Computed values

Formula; Symmetry; Case; Method; Remark; Result; measured
NbCl2BrI; Immm, No. 71; neutral copper interstitial, 30-atom cell; r2SCAN+rVV10; -; "net spin moment of the cell 1 μB; largest spin moment on one atom 0.235 μB"; -
CuSr; -; (11-20) film, about 8 Å thick, with Au for the outermost Cu; DFT-PBEsol; -; density of states within about 0.2 eV of the Fermi level 0.545 states/eV per atom; -
SnPb2S2Te; P3m1, No. 156; neutral native sulfur interstitial, 36-atom cell; HSE12s; -; "theoretical widest gap near the Fermi level 0.949 eV; theoretical gap between filled and empty levels 0.949 eV"; -
GaMnGe; P4/nmm, No. 129; substitutional vanadium impurity at the manganese site, 1 in 8; PET-OMat-S (machine-learned potential); -; substitution energy 0.04 eV; -
Al6TiSc; P4/mmm, No. 123; neutral aluminum antisite on the titanium site, 64-atom cell, from the pure elements; hybrid DFT (HSE06); doubtful: it includes the strain energy of another functional's geometry; formation energy 2.05 eV; -
GaInV4C2(11-20); P-6m2, No. 187; 5.9 Å film; r2SCAN+rVV10; -; density of states within about 0.2 eV of the Fermi level 0.527 states/eV per atom; -
Sr2Zn3As2O2; I4/mmm; (100) surface, 8.1 Å film; DFT-PBEsol; -; surface energy 0.92 J/m²; -
Cs2As3; Fmmm, No. 69; neutral native arsenic interstitial, 30-atom cell, Cs-rich; DFT (LDA); doubtful: it includes the strain energy of another functional's geometry; formation energy 1.55 eV; -
RuSrP(100); P4/nmm, No. 129; 8.0 Å film; DFT-PBEsol; -; work function 3.44 eV; -
Ga3Ti5(101); I4/mcm, No. 140; 6.6 Å film; DFT (r2SCAN); -; theoretical band gap 0.00 eV; -
Ir3RuY2Si4; C222, No. 21; -; DFT (r2SCAN); -; density of states within about 0.4 eV of the Fermi level 0.459 states/eV per atom; -
ordered Sc1.5Al0.5N; P6_3/mmc, No. 194; substitutional phosphorus impurity at the nitrogen site, 1 in 16; MACE-MPA-0 (machine-learned potential); -; substitution energy 2.69 eV; -
Ga4Pd2PtBa; R-3m, No. 166; -; DFT (r2SCAN); -; density of states within about 0.4 eV of the Fermi level 0.354 states/eV per atom; -
Mn2GeI6; -; neutral manganese antisite on the germanium site in a sheet, 36-atom cell; HSEsol; not the ground state; ionization potential 6.67 eV; -
B20 GaPd; -; substitutional aluminum impurity at the gallium site, 1 in 16; DFT (r2SCAN); -; density of states within about 0.4 eV of the Fermi level 0.275 states/eV per atom; -
SrSnO3; Imma; -; revTPSS; -; "theoretical widest gap near the Fermi level 1.928 eV; theoretical gap between filled and empty levels 1.928 eV"; SrSnO3 (Pnma): band gap 3.9 eV (powder, 295 K, UV-Vis-NIR reflectance)